[our DFT code and PySCF (periodic CASCI)] chromium(III) impurity in Cs₂NaInCl₆ at a pressure of 5 gigapascals: E(²E_g) = 1.652 eV, energy difference between the ⁴T_2 absorption and emission maxima = 0.326 eV, emission energy Eem = 1.198 eV
[an independent-particle absorption spectrum (r2SCAN, shifted to HSE06's gap)] Ruddlesden-Popper Al₂La₂SrO₇ (space group I4/mmm), gap: HSE06, wavelength: 589, thickness: 500: computed optical absorption edge minus bandgap = 1.12 eV, spread of the absorption onset energy E_onset between polarisations = 0.86 eV, linear absorption coefficient at a wavelength of 589 nm = 0.00 per μm, maximum theoretical power conversion efficiency (PCE) of a solar absorber layer 500 nm thick = 0.0 %, index of refraction n for 589 nm light = 1.98, Δn at 589 nm = 0.026
[DFT (r2SCAN)] yttrium sulfide Y₃S₇ (space group Im-3m): formation energy = -1.40 eV/atom
[r2SCAN+rVV10] YAuBi intermetallic (space group F-43m): average volume per atom = 27.0 Å³/atom
[G0W0 with spin-orbit coupling] Tl3NbS4 (space group I-43m): computed band-gap energy = 2.94 eV; vs experiment: band gap 2.58 eV
[DFT (r2SCAN)] CdBiSbO₆ (space group P312): computed band-gap energy = 1.16 eV
[DFT (r2SCAN)] lithium magnesium hydride LiMgH₃ (space group R-3): average volume per atom = 9.6 Å³/atom
[DFT-PBE] antifluorite PbMg₂(110) surface: surface energy γ = 0.48 J/m²
[DFT (r2SCAN)] sodium zinc oxide Na₂Zn₂O₃ (space group P2₁/c): D_calc = 4.20 g cm⁻³, decomposition energy ΔEd (compound minus competing phases) = 6 meV per atom, cohesive energy = 3.52 eV/atom
[DFT-PBEsol] ⅔ I + ⅓ H on Si(111) at +1% strain (remark: counted from the hydrogen-terminated face): induced surface stress Δσs = -0.417 N/m
[DFT (r2SCAN)] MgAuGa intermetallic (space group P-62m): D_calc = 9.11 g cm⁻³, decomposition energy ΔEd (compound minus competing phases) = -34 meV per atom, cohesive energy = 3.10 eV/atom, total DOS at the Fermi energy = 0.27 per eV per atom
[r2SCAN+rVV10] rubidium palladium bromide Rb₂PdBr₄ (space group I4/mmm): formation energy = -1.33 eV/atom
[our DFT code (PBE)] Σ7(21-30) GB in Ru with co-segregated B and P: specific grain-boundary energy = -0.458 J/m², embrittling potency of the solute = 0.444 eV per solute, GB expansion δz = 0.736 Å
[r2SCAN+rVV10] lanthanum yttrium telluride LaYTe₃ (space group Pnma), (001)-oriented surface: surface energy γ = 0.75 J/m²
[hybrid DFT (HSE06)] NbOCl₂F (space group P-1): computed Eg^dir = 3.08 eV
[DFT (r2SCAN)] Sr₂LiIO₆ (space group C2/m): ionisation energy of a hydrogen-like donor = 80.62 meV, hydrogenic donor radius = 6.3 Å, total (electronic + ionic) dielectric constant ε0 for screening of a point charge = 14.9
[DFT (r2SCAN)] barium cadmium zinc oxide Ba₃Cd₂Zn₄O₉ (space group Immm): formation energy = -1.94 eV/atom
[DD-RSH-CAM with spin-orbit coupling] potassium tin chloride KSnCl₃ (space group Cmc2₁): computed excess of the smallest direct bandgap over the fundamental bandgap at the DD-RSH-CAM level = 0.16 eV
[DFT-PBE] NaPt₃ intermetallic (space group Pm-3m), (111)-oriented surface: surface energy γ = 0.95 J/m²
[DFT (r2SCAN)] RhAl₃ intermetallic (space group P6₃/mmc): total magnetic moment per atom = 0.00 μB/atom
[hybrid DFT (HSE06)] SrBiS2F (space group P4/nmm): computed Eg^dir = 1.22 eV; vs experiment: optical gap 1.07 eV (at an unstated temperature, by optical absorption, on a powder)
[Quantum ESPRESSO (PBE, equivalent core)] H₃C–Si(μ-O)Si(NH)–OH dimer unit: shift of the nitrogen 1s core level = -0.96 eV, Si 2p XPS shift of the right-hand atom = 2.04 eV
[RPBE] magnesium titanium carbide Mg₂Ti₂C (space group P-3m1), (0001)-oriented surface: Cl adsorption energy (RPBE) = -1.96 eV, ΔE_ads(OH) at the RPBE level = -1.59 eV, difference in adsorption energy (Cl minus OH) calculated with the RPBE functional = -0.38 eV
[hybrid DFT (HSE06)] K3Na2AlO4 (space group P1): computed Eg^dir = 4.22 eV